Simulation summary

[PBE] trigonal rubidium hexafluorogermanate (remark: doubtful): orientationally averaged effective hole mass (harmonic average) = 8.909 m0
[EAM (force field)] CuZr (Cmcm, #63), biaxial ε∥ = +3%, (100) plane (remark: doubtful: it relaxed to a cell whose proportions differ from the given one's by over 8%): E(ε) − E(0) = 18.33 meV atom⁻¹, ⟨σ∥⟩ (tension positive) = 5.450 GPa
[HSE06] Zn2SeTe (R3m, #160): calculated direct band gap = 1.580 eV; vs experimental value: ZnSe0.5Te0.5 (alloy, F-43m): band gap 2.3 eV
[PBEsol] Ga2Al3PSb4 (R3m), -1% biaxial strain in the (0001) plane: cell volume per atom = 27 Å3/atom
[r2SCAN] TaGeC2 (P3m1, #156), P3m1 ordering, 25% unlike pairs: cell volume per atom = 13 Å3/atom
[PBE] CdIn2Se2Te2 (C2, #5): E_f = -0.5 eV/atom
[MACE-MPA-0 (machine-learned potential)] ZrV4N5 (R-3m, #166): E_f = -1.1 eV/atom
[PBEsol] CsCl-type LiAg (Pm-3m, #221), uniaxial [110] strain of +2%, laterally clamped (remark: without LO-TO splitting): highest Γ-point phonon frequency = 342 cm-1
[GW (G0W0 from PBE)] sinoite (disilicon dinitride oxide), uniaxial [100] strain of -2%: calculated direct band gap = 7.103 eV
[PET-OMAD-S (machine-learned potential)] Ti2HfMoC4 (C2/m) (remark: without LO-TO splitting): highest Γ-point phonon frequency = 708 cm-1
[MACE-MPA-0 (machine-learned potential)] K2TaBiO6 (Amm2, #38): incompressibility = 85 GPa
[r2SCAN] CrFeNi2 (P4mm, #99): magnetic moment per atom = 0.9 μB/atom
[r2SCAN] SiGe (Imm2, #44): cell volume per atom = 21 Å3/atom
[PBEsol] Ge4S5Se2Te (Cm): E_f = -0.2 eV/atom
[PBEsol] LuPdGe (P63mc, #186): density of states within about 0.2 eV of the Fermi energy = 0.688 states/eV per atom
[PBEsol] BAlN2 (P-4m2, #115): shear modulus (VRH average) = 176.2 GPa, E_VRH = 433.9 GPa, C11 = 562.6 GPa, C12 = 44.70 GPa, C13 = 174.1 GPa
[PBE] WMoCu3Al3 (Pmm2, #25): cell volume per atom = 14 Å3/atom
[PBEsol] Sc5YN6 (P2/m): ⟨dNN⟩ (Y site, 6-fold coordination) = 2.330 Å
[r2SCAN] Ta5W2C7 (R-3m), +1% uniaxial strain along [1-100]: density of states within about 0.4 eV of the Fermi energy = 0.345 states/eV per atom, E(ε) − E(0) = 1.540 meV atom⁻¹, uniaxial stress (tension positive) = 4.487 GPa
[HSE06@PBE] GeSiO4 (Cmmm, #65), uniaxial [100] strain of +0.8%: calculated electronic band gap = 5.0 eV
[RPBE] fcc titanium: density of states within about 0.2 eV of the Fermi energy = 1.774 states/eV per atom, average electron speed at the Fermi level = 3.239 10⁵ m/s
[PBEsol] MgHgSeTe (R3m, #160), uniaxial [1-100] strain of -4.5%, laterally clamped (remark: doubtful: the gap is so narrow that the bands may be crossed or inverted): calculated electronic band gap = 0.1 eV
[PET-OMat-S (machine-learned potential)] Mn2NiCo (Pmm2, #25) (remark: without LO-TO splitting): highest Γ-point phonon frequency = 293 cm-1
[PBEsol] BaSrZr2O6 (P4/mmm, #123), biaxial ε∥ = +3.6%, (001) plane: E(ε) − E(0) = 37.97 meV atom⁻¹, ⟨σ∥⟩ (tension positive) = 11.14 GPa
[revPBE+D3(BJ)] GaAl3As4 (Cm, #8): orientationally averaged effective hole mass (harmonic average) = 0.242 m0
[LDA] hydrophilite (calcium chloride): calculated direct band gap = 5.060 eV; vs experimental value: band gap 10.5 eV (single crystal, XPS and quantum yield)
[PBEsol] cuprous oxide (Pn-3m, #224), biaxial ε∥ = +0.75%, (001) plane (remark: without LO-TO splitting): highest Γ-point phonon frequency = 655 cm-1; vs experimental value: unstrained Cu2O (cuprite, Pn-3m): highest zone-centre phonon 605 cm⁻¹ (single crystal, infrared reflectance with Kramers-Kronig transformation)
[r2SCAN] potassium hexachlorotitanate (P21/c, #14), in the unit cell of K2SnCl6: mean NN distance = 2.544 Å, ⟨dNN⟩ (Ti site, 6-fold coordination) = 2.357 Å
[PBE] Ge3Si (R-3m, #166) (remark: without LO-TO splitting): highest Γ-point phonon frequency = 450 cm-1
[SCAN] delafossite copper scandium oxide (R-3m, #166): calculated direct band gap = 2.493 eV; vs experimental value: optical gap 3.88 eV (3-layer polytype, powder, UV-vis absorption spectra)
[WC+SOC] B2 CoTi: calculated electronic band gap = 0.0 eV; vs experimental value: band gap 0 eV (a metal, no gap)
[PBE] hafnium indium carbide MAX phase (P63/mmc, #194): cell volume per atom = 18 Å3/atom